Within evGW0@r²SCAN, a Ge dopant on a S site (site 1 of 3) in wurtz-stannite AgCd2GaS4 (1-in-16 replacement) (remark: doubtful) is found to have a theoretical widest gap near the Fermi level of 1.132 eV. Experimentally, undoped AgCd2GaS4 (Pmn21) has a band gap of 2.28 eV (single crystal, 297 K, optical absorption edge).
A neutral O vacancy in HNiOF in R3m (28-atom cell) was studied in r²SCAN, where its theoretical widest gap near the Fermi level equals 1.871 eV and its theoretical gap between filled and empty levels equals 1.871 eV.
Within vdW-DF-cx, an Y dopant on a Mo site in 3R-molybdenum(IV) sulfide in R3m (1-in-12 replacement) is found to have a theoretical widest gap near the Fermi level of 0.394 eV and a theoretical gap between filled and empty levels of 0.000 eV.
As substituting for Te (site 3 of 3) in a sheet of ScSb5Se6Te3 (1 in 9) was studied in SCAN+rVV10, where its theoretical widest gap near the Fermi level equals 0.942 eV and its theoretical gap between filled and empty levels equals 0.000 eV.